DFT results

* ordered AuBr0.5I0.5 (No. 38): PBE+D3(BJ) ΔHf -0.1 eV/atom
* VSi (No. 38), +1% strain along the [001] axis, no transverse cell relaxation: DFT-PBE calculated band-gap energy 0.0 eV
* TiTa6 (No. 148), +1.5% (0001) biaxial strain: DFT-PBEsol lattice parameter a 12.44 angstrom, lattice constant c 2.775 angstrom, D_calc 15.18 g/cm3, mean NN distance 2.775 angstrom, smallest first-neighbour distance of tantalum 2.775 angstrom, maximum distance from Ta to its first-shell neighbors 2.885 angstrom
* ScWSiGe (No. 26): SevenNet-l3i5 (machine-learned potential) (remark: doubtful: it relaxed to a cell whose proportions differ from the given one's by over 8%) bulk modulus 160 GPa
* PdAg3 (No. 65): DFT-PBE min. optical phonon freq. at Γ (imag. as negative) 73.10 cm^-1
* alpha-cristobalite SiO2: non-SCC DFTB (tight binding) (remark: without LO-TO splitting) ω_max(Γ) 1179 cm^-1; vs experiment: highest zone-centre phonon 1196 cm⁻¹ (powder, infrared spectroscopy)
* Hf2Ni2Sn (No. 136): DFT-PBE net magnetization 0.0 Bohr magnetons per atom
* TiTaNbAl9 (No. 42), +1.5% [001]/[010] shear strain: DFT-r2SCAN calculated band-gap energy 0.0 eV